First-principles data

cubic Cs2AuSb (Fm-3m) was studied in PBE, where its total magnetic moment per atom equals 0.50 μB per atom.
monoclinic Cs2CrTiCl6 (C2/m) was studied in r²SCAN+U, where its E_form equals -1.95 eV/atom.
Within HSE06, NbS3-I (P-1) is found to have a theoretical VBM–CBM gap of 1.09 eV. In experiments on it, the band gap is 1.0 eV (photoconduction edge).
Within r²SCAN, Ir3S8 (R-3) is found to have a B0 of 124 GPa.
Within PBE, orthorhombic TiCoB (Pnma) is found to have a ρ_calc of 6.28 g/cm^3, an energy relative to competing phases of 48 meV/atom, a cohesive energy of 6.18 eV/atom and a DOS(EF) of 0.67 per eV per atom.
Within r²SCAN, Ba2Pt3Zn14 (R-3m) is found to have a total magnetic moment per atom of 0.00 μB per atom.
monoclinic BaCuAuO4 (C2/m) was studied in r²SCAN, where its E_form equals -1.27 eV/atom.
orthorhombic MoPt2 (Immm) (compare: mixture) was studied in LDA against the same mixture, where its formation energy with respect to competing phases (LDA) equals -76 meV/atom.
Within r²SCAN, Fe2CoP (I-4) is found to have a total magnetic moment per atom of 1.51 μB per atom.
hexagonal KAs4O6Br (P6/mmm) was studied in rev-vdW-DF2, where its theoretical minimum vertical gap between the valence and conduction bands equals 3.18 eV.
Within r²SCAN+U, Rb2CoPtF6 (P4/mmm) is found to have a cell volume per atom of 15.4 Å3/atom.
Within PBE, CaMnSi (P4/nmm) is found to have a cell volume per atom of 20.1 Å3/atom. In experiments on CaMnSi (P4/nmm), the volume is 20.81 Å³/atom (diffraction).
Within r²SCAN+rVV10, rhombohedral LiBeN (R3m) is found to have a cell volume per atom of 8.1 Å3/atom. As measured, LiBeN (P21/c) has a volume of 8.58 Å³/atom (diffraction).
Within a test of r²SCAN+U's magnetic order (no splitting calculated), orthorhombic FeSbO4 (ferric antimonate) (P2_12_12) is found to have a HSE06 mean altermagnetic band splitting of 0.000 eV.
Within r²SCAN+rVV10, Y3SbTe2Cl2 (Cmmm) is found to have an E_form of -1.91 eV/atom.
Within r²SCAN, orthorhombic TmMn2Ge (Cmcm) is found to have an E_form of -0.51 eV/atom.
Within r²SCAN+U, tetragonal MnNbWO6 (P4_2nm) is found to have a total magnetic moment per atom of 0.00 μB per atom.
Within r²SCAN+rVV10, cubic ArNi2F6 (Fd-3m) is found to have a total magnetic moment per atom of 0.22 μB per atom.
tetragonal AuThNTe (P4/nmm) was studied in r²SCAN, where its theoretical VBM–CBM gap equals 0.88 eV.
hexagonal SrBi2O6 (P6_3/mcm) was studied in r²SCAN, where its total magnetic moment per atom equals 0.00 μB per atom.
monoclinic Co3OF5 (Cm) was studied in r²SCAN, where its ρ_calc equals 4.91 g/cm^3, its energy relative to competing phases equals 41 meV/atom and its cohesive energy equals 4.40 eV/atom.
rhombohedral BiSnS2 (R-3m) was studied in r²SCAN, where its ρ_calc equals 6.56 g/cm^3, its energy relative to competing phases equals 210 meV/atom, its cohesive energy equals 3.07 eV/atom and its DOS(EF) equals 0.42 per eV per atom.
Within HSE06, orthorhombic KB2PO6 (Fdd2) is found to have a theoretical minimum vertical gap between the valence and conduction bands of 8.68 eV.
rhombohedral LiBaP3O9 (R3) was studied in r²SCAN, where its ρ_calc equals 3.06 g/cm^3, its energy relative to competing phases equals 23 meV/atom and its cohesive energy equals 5.42 eV/atom.
Within r²SCAN+U fit to orders, monoclinic NiMn(SeO3)2 (P2_1/c) (transition: Néel) is found to have a molecular-field Néel point (fit to ordered spin states) of 73 K, a Curie–Weiss temperature ΘCW from exchange parameters fitted to magnetic orderings of -57 K, a spin-wave bandwidth from exchange constants fitted to magnetic orderings of 21 meV and a magnon velocity from energy mapping of 3.1 km s⁻¹.
CeOs2 (Fd-3m) was studied in r²SCAN, where its E_form equals -0.23 eV/atom.
orthorhombic LiEuCl3 (Cmcm) was studied in r²SCAN, where its ρ_calc equals 3.98 g/cm^3, its energy relative to competing phases equals 10 meV/atom and its cohesive energy equals 4.00 eV/atom.
Within HSE06, monoclinic Ba4Co3O9 (Cm) is found to have an Eg (HSE06) of 2.71 eV.
Within r²SCAN, Heusler V3Al is found to have a ρ_calc of 5.25 g/cm^3, an energy relative to competing phases of -99 meV/atom and a cohesive energy of 4.68 eV/atom.
Within r²SCAN, TiP-type hafnium monophosphide (P6_3/mmc) is found to have an E_form of -1.44 eV/atom.
SrCuF4 (I4/mcm) was studied in r²SCAN, where its proportion of fluorine p states at the valence band edge equals 31 %.
tetragonal GdRhS2 (P4/mmm) was studied in the learned potential PET-OMATPES, where its E(lowest other structure found) − E(crystal) with both relaxed by an MLIP alone equals -165 meV/atom.